First-principles data

When AgW19Te6Se32 (space group R3) is calculated with r2SCAN+rVV10, the G is 23 GPa and the Young's modulus is 55 GPa. We ran DFT (r2SCAN) on PtSnGe (space group F-43m) and found that its G is 19 GPa and its Young's modulus is 55 GPa. When Sn4Ir3O14 (space group Cmmm) is calculated with DFT (r2SCAN), the G is 100 GPa and the Young's modulus is 263 GPa. When MgPt3In5Te (space group Fmm2) is calculated with DFT (PBEsol), the G is 37 GPa and the Young's modulus is 99 GPa. We ran r2SCAN+rVV10 on BaGa2Te4 (space group Fddd) and found that its G is 15 GPa and its Young's modulus is 38 GPa. We ran r2SCAN+rVV10 on alpha-SnSe and found that its G is 19 GPa and its Young's modulus is 48 GPa. Experiment gives it a shear modulus of 9.7 GPa (ultrasonic pulse echo) and a Young's modulus of 26.4 GPa (ultrasonic pulse echo). We ran DFT (r2SCAN) on ZrTa2O7 (space group Cm) and found that its G is 64 GPa and its Young's modulus is 173 GPa. We ran DFT (r2SCAN) on Ti8C2N3 (space group R-3m) and found that its G is 116 GPa and its Young's modulus is 292 GPa. We ran DFT (r2SCAN) on Y2Mg2Ru (space group I4/mmm) and found that its G is 31 GPa and its Young's modulus is 79 GPa. We ran r2SCAN+rVV10 on Ga7AlSb8 (space group F-43m) and found that its G is 34 GPa and its Young's modulus is 86 GPa. When FeB3 (space group P-6m2) is calculated with DFT (r2SCAN), the G is 192 GPa and the Young's modulus is 452 GPa. We ran DFT (r2SCAN) on AlB2-type HfB2 (space group P6/mmm) and found that its G is 253 GPa and its Young's modulus is 572 GPa. In the lab, HfB2 (P6/mmm) shows a shear modulus of 228 GPa and a Young's modulus of 500 GPa (AlB2 type). When Ag2NiFeSe4 (space group I-4) is calculated with r2SCAN+rVV10, the G is 11 GPa and the Young's modulus is 32 GPa. When Hf25Pd3Ge12 (space group P-31m) is calculated with DFT (r2SCAN), the G is 69 GPa and the Young's modulus is 178 GPa. We ran r2SCAN+D4 on SbS (space group P-3m1) and found that its G is 17 GPa and its Young's modulus is 44 GPa. When Sb2Te3 (space group C2/m) is calculated with r2SCAN+D4, the G is 16 GPa and the Young's modulus is 40 GPa. In experiments on Sb2Te3 (R-3m), the shear modulus is 18 GPa (polycrystal, 300 K, resonant ultrasound) and the Young's modulus is 45 GPa (polycrystal, 300 K, resonant ultrasound). We ran r2SCAN+rVV10 on TaNbSi4 (space group Amm2) and found that its G is 87 GPa and its Young's modulus is 223 GPa. We ran DFT (r2SCAN) on ZnSc5Nb6O24 (space group P1) and found that its G is 66 GPa and its Young's modulus is 176 GPa. When TaWB2 (space group P21/m) is calculated with DFT (r2SCAN), the G is 216 GPa and the Young's modulus is 532 GPa. We ran DFT (r2SCAN) on CmB6 (space group Pm-3m) and found that its G is 110 GPa and its Young's modulus is 275 GPa. When double perovskite Sr2MnMoO6 (space group P21/c) is calculated with r2SCAN+U, the G is 63 GPa and the Young's modulus is 164 GPa. When Cu2Zn2Ge3I12 (space group P-1) is calculated with r2SCAN+rVV10, the G is 9 GPa and the Young's modulus is 23 GPa. We ran DFT (r2SCAN) on Sc2GeTe (space group R-3m) and found that its G is 45 GPa and its Young's modulus is 113 GPa. When Li17Zr9N17 (space group P3m1) is calculated with DFT (r2SCAN), the G is 107 GPa and the Young's modulus is 254 GPa. We ran DFT (r2SCAN) on Pd3Hg7 (space group Immm) and found that its G is 17 GPa and its Young's modulus is 47 GPa. We ran DFT (r2SCAN) on Ti14Nb5O4N17 (space group P-1) and found that its G is 153 GPa and its Young's modulus is 382 GPa. We ran r2SCAN+rVV10 on Hg3Cd2Be5Te10 (space group Pna21) and found that its G is 24 GPa and its Young's modulus is 63 GPa. We ran DFT (r2SCAN) on ZrTiRh (space group Amm2) and found that its G is 49 GPa and its Young's modulus is 133 GPa. We ran DFT (r2SCAN) on AgPS (space group Pnma) and found that its G is 19 GPa and its Young's modulus is 51 GPa. When HfZrTiSi4SbSe (space group Cmcm) is calculated with DFT (r2SCAN), the G is 57 GPa and the Young's modulus is 137 GPa. When Pd3As2Se4 (space group Pbca) is calculated with DFT (PBEsol), the G is 34 GPa and the Young's modulus is 92 GPa. When Bi2B3Br3 (space group P1) is calculated with r2SCAN+rVV10, the G is 5 GPa and the Young's modulus is 14 GPa.